{"formula": "monoclinic actinium lanthanum thallium selenide AcLaTl2Se4", "sg": "P2/m, monoclinic", "xc": "MACE-MPA-0 (machine-learned potential)", "formation energy [eV/atom]": -1.46}
{"formula": "hexagonal silver aluminum boride AgAlB4", "sg": "P6/mmm, hexagonal", "xc": "r²SCAN", "density [g/cm³]": 5.213, "mean distance to the nearest neighbour [Å]": 2.000, "lattice constant a [Å]": 3.024, "lattice constant c [Å]": 7.162, "mean distance from the Ag site to its 12 nearest neighbours [Å]": 2.696}
{"formula": "triclinic Cu-Ag-In compound Cu3AgIn2", "sg": "P1, triclinic", "xc": "GGA-PBEsol", "bulk modulus [GPa]": 105}
{"formula": "triclinic VCr3Se3S3", "sg": "P1, triclinic", "xc": "r²SCAN", "remark": "not the ground state", "mean distance from S to its 4 nearest neighbours [Å]": 2.423}
{"formula": "Li2Pd3O4", "sg": "Immm", "xc": "GGA-PBEsol", "formation energy [eV/atom]": -0.97}
{"formula": "rhombohedral Al5P3As2", "sg": "R3m, rhombohedral", "xc": "r2SCAN+D4", "formation energy [eV/atom]": -0.68}
{"formula": "MgFeNi2C", "sg": "P4/mmm", "xc": "MACE-MPA-0 (machine-learned potential)", "remark": "without LO-TO splitting", "highest zone-center phonon [cm-1]": 545}
{"formula": "MoN", "sg": "P63/mmc", "case": "at 6 GPa", "xc": "GGA-PBEsol", "density of states within about 0.2 eV of the Fermi level [states/eV per atom]": 0.371}
{"formula": "rhombohedral scandium tin selenide Sc2SnSe", "sg": "R-3m, rhombohedral", "case": "in the unit cell of Sc2GeSe", "xc": "LDA", "lowest optical phonon at the zone centre (negative if imaginary) [cm⁻¹]": 161.5}
{"formula": "rhombohedral HgZn4SSe4", "sg": "R3m, rhombohedral", "case": "-1% biaxial strain parallel to (10-10)", "xc": "CAM-B3LYP", "computed smallest direct gap [eV]": 3.666, "energy relative to the unstrained cell [meV/atom]": 1.752, "mean in-plane stress, positive in tension [GPa]": -1.190}
{"formula": "trigonal silicon carbide (SiC)", "sg": "P3m1, trigonal", "xc": "LDA", "volume [Å³/atom]": 10.2, "lab value": "SiC (R3m): volume 10.35 Å³/atom (diffraction)"}
{"formula": "rhombohedral Ga4AlP2As3", "sg": "R3m, rhombohedral", "xc": "GGA-PBEsol", "transverse speed of sound in a polycrystal [km/s]": 3.172, "elastic Debye temperature [K]": 376.1}
{"formula": "orthorhombic GaAl3N3P", "sg": "Amm2, orthorhombic", "case": "P = 1.5 GPa", "xc": "GGA-PBEsol", "lowest optical phonon at the zone centre (negative if imaginary) [cm⁻¹]": 89.11}
{"formula": "δ-Pd2Al3", "case": "+2% biaxial strain parallel to (11-20)", "xc": "HSE", "remark": "without LO-TO splitting", "highest zone-center phonon [cm-1]": 320}
{"formula": "LaRhAs", "sg": "I41md", "xc": "r²SCAN", "density of states within about 0.2 eV of the Fermi level [states/eV per atom]": 0.530}
{"formula": "tetragonal MgBeGe2P4", "sg": "I-4, tetragonal", "case": "+1% biaxial strain parallel to (110)", "xc": "PET-OMAD-S (machine-learned potential)", "energy relative to the unstrained cell [meV/atom]": 1.900, "mean in-plane stress, positive in tension [GPa]": 1.513}